Computed values

At the r²SCAN+U level, tetragonal Cu2O4Pb3 (P4/mnc) shows an elastic shear modulus of 11 GPa and a modulus of elasticity in tension of 31 GPa.
At the Boltzmann equation in the hybrid HSE06 level, Ba2LaGaO5 (P21/c) (temperature: 300) shows a direction-averaged lattice thermal conductivity κ_lat at 300 K from the HSE06 phonon BTE of 1.26 W m-1 K-1, a phonon thermal conductivity κph in the direction where it is lowest, from the Boltzmann equation with HSE06 at 300 K of 1.18 W m-1 K-1, a HSE06 Boltzmann-transport lattice thermal conductivity anisotropy (highest/lowest direction) at 300 K of 1.11, a mean relative phonon linewidth at 300 K (HSE06) of 4.5 % and a κC/(κP + κC) at 300 K (phonon BTE, HSE06) of 35.85 %.
Measurements on C2Li2 (Immm) find a density of 1.31 g/cm³ (orthorhombic, X-ray). According to r²SCAN+rVV10, orthorhombic C2Li2 (Immm) has a calculated density of 1.36 g/cm3, an energy above the convex hull of competing phases of 20 meV per atom and a cohesive energy per atom of 4.73 eV/atom.
According to r²SCAN, W5Mo4Re3C12 (P4/mmm) has a formation energy of 0.7 eV/atom.
At the r²SCAN level, the tetragonal CaCu2Ga8 (114) surface (I4/mmm) shows a work function of 4.2 eV.
According to r²SCAN, tetragonal CuMg2ScTe4 (I-42m) has a clamped-ion permittivity ε∞ computed with the r2SCAN functional of 6.73.
According to r²SCAN, orthorhombic BNZr2 (Cmcm) (spin-orbit: if heavy) has a ρ(300 K) for 8 nm × 8 nm wire (r2SCAN, SOC-corrected where applicable) of 41.4 uOhm cm.
At the r²SCAN level, monoclinic CaKO8ReW (P2/c) shows a calculated density of 5.48 g/cm3, an energy above the convex hull of competing phases of 20 meV per atom and a cohesive energy per atom of 5.88 eV/atom.
According to r²SCAN+rVV10, KGeNbO5 (P-1) has an energy above the convex hull of competing phases of 37 meV per atom.
Measurements on SiO2 (P3121) find a volume of 12.58 Å³/atom (diffraction). At the HSE level, β-cristobalite SiO2 (I-42d) shows a volume of 15 Å^3/atom.
According to r²SCAN, Li2MgSc4Ge2Si6O24 (P-1) has a volume of 12 Å^3/atom.
According to r²SCAN, from the optical spectrum, cubic Al8CoCu7Ga8 (F-43m) has a conduction-electron plasma energy of 6.88 eV.
According to r²SCAN, monoclinic Al4Ga3I16Tl (P2) has an elastic shear modulus of 3 GPa and a modulus of elasticity in tension of 8 GPa.
At the r²SCAN level, the tetragonal AlCu2LiS4 (121) surface (I-4) shows a surface energy γ of 0.5 J/m^2.
According to GGA-PBEsol, rhombohedral MgO6Rh2Ti (R3) (temperature: 300) has a κL along the c axis at 300 K from the phonon BTE with PBEsol of 17.80 W m-1 K-1.
According to r²SCAN, monoclinic Ca4N3Zr (P2_1/m) (wavelength: 633, thickness: 10) has a minimum plasma frequency over polarization directions of 0.37 eV, a second-largest principal plasma energy ħω_p as a fraction of the largest of 0.64, an optical transmission window width above the lowest-energy plasmon of 0.00 eV, a reflectivity at 633 nm of 19 %, a plasmonic FOM (−Re ε/Im ε) at 633 nm of 0.00 and a L* colour parameter of 51.
At the Boltzmann equation in PET-MAD, on a structure that the potential relaxed and DFT didn't level, rhombohedral Mg2SSe (R-3m) (temperature: 300) shows an off-diagonal share of the lattice thermal conductivity at 300 K in an MLIP-based BTE calculation of 4.34 %, a four-phonon scattering fraction for heat-carrying phonons at 300 K (BTE, MLIP) of 11.6 %, a κ-weighted median phonon MFP (MLIP, BTE, 300 K) of 13.4 nm, a κ_lat (a axis, 300 K, MLIP-BTE) of 5.06 W m-1 K-1, a lattice thermal conductivity along the b axis at 300 K from the Boltzmann transport equation with a machine-learning potential of 5.06 W m-1 K-1 and a c-axis phonon thermal conductivity κph at T = 300 K (Boltzmann transport equation, MLFF) of 5.06 W m-1 K-1.
At the rev-vdW-DF2 level, monoclinic BrGe2ISi2 (P2/m) shows a calculated density of 4.14 g/cm3 and an energy above the convex hull of competing phases of 62 meV per atom.
According to GGA-PBEsol, orthorhombic AuGa (Pnma) has a bulk modulus B of 108 GPa.
According to G₀W₀@r²SCAN+U with spin-orbit coupling, delafossite CuFeO2 (R-3m) (start: r²SCAN+U) has a QP band gap Eg (G0W0 on r2SCAN+U, with SOC) of 1.24 eV and an exchange splitting of the conduction band minimum from G0W0 on top of r2SCAN+U including spin-orbit coupling of 0.00 eV.
According to r²SCAN, LiNbWO6 (R3) has a net magnetic moment μ of 0.0 μB/atom.
According to r²SCAN, V3B4 (P-4m2) has a net magnetic moment μ of 0.0 μB/atom.
At the a calculation of effective masses (r²SCAN on HSE06's structure, without spin-orbit coupling) level, triclinic Hf2N2O (P1) shows an energy separation to the next band at the valence band maximum of 0.34 eV.
According to r²SCAN, CaCoGe (P4/nmm) has an elastic shear modulus of 45 GPa and a modulus of elasticity in tension of 110 GPa.
At the r²SCAN level, zircon-type AsO4Y (I4_1/amd) (temperature: 300) shows a lattice contribution to the thermal conductivity at 300 K, maximized over direction (Boltzmann equation, r2SCAN functional) of 18.03 W m-1 K-1, a Tr(κL)/3 of the isotopically pure material at 300 K (BTE, r2SCAN functional) of 13.47 W m-1 K-1, a four-phonon scattering fraction for heat-carrying modes at 300 K from the Boltzmann transport equation with r2SCAN of 5.3 %, a r2SCAN BTE mean free path Λ50 at 50% thermal conductivity accumulation at 300 K of 36.0 nm, a lattice thermal conductivity along the a axis at 300 K from the Boltzmann transport equation with r2SCAN of 11.16 W m-1 K-1 and a κph(300 K) parallel to b from the Peierls–Boltzmann equation at the r²SCAN level of 11.16 W m-1 K-1.
At the r²SCAN level, tetragonal BCuS4Sr (I-4) shows a volume of 20 Å^3/atom.
At the r²SCAN level, the cubic Bi2CCa6 (111) surface (Fm-3m) shows a work function of 3.0 eV.
According to r²SCAN, monoclinic In2O12W3 (Pm) (remark: without LO-TO splitting) has an ω_max(Γ) of 1045 1/cm.
According to r²SCAN+rVV10, cubic BaBiHgNa (F-43m) has a net magnetic moment μ of 0.0 μB/atom.
At the Boltzmann equation in r²SCAN+U level, monoclinic Cu2O8Ti3 (C2/m) (remark: without scattering by spins) shows a ratio of maximum to minimum directional lattice thermal conductivity at 300 K from the Boltzmann transport equation with r2SCAN+U of 1.40, a lattice thermal conductivity along the least conductive direction at 300 K (BTE, r2SCAN+U) of 2.96 W m-1 K-1, an average lattice thermal conductivity at 300 K from the Boltzmann transport equation with r2SCAN+U of 3.69 W m-1 K-1 and an average lattice thermal conductivity at 300 K for a grain size of 20 nm (r2SCAN+U) of 2.3 W m-1 K-1.
According to r²SCAN, the tetragonal CaO4Sb2 (201) surface (P4_2/mbc) has a surface energy γ of 0.4 J/m^2.
At the r²SCAN level, hexagonal SrTe3Y2 (P6_3/mmc) shows a transport spin polarization (negative if minority spins dominate) of 0.00 %, a lowest plasma frequency ωp along any direction of 1.95 eV, an intraband plasma frequency maximised over crystal directions of 3.50 eV, a resistivity scaling figure of merit ρ0 × λ of 28.1 10⁻¹⁶ Ω m², a resistivity × electron MFP, best axis of 22.4 10⁻¹⁶ Ω m² and a highest ρλ among the transport axes of 58.2 10⁻¹⁶ Ω m².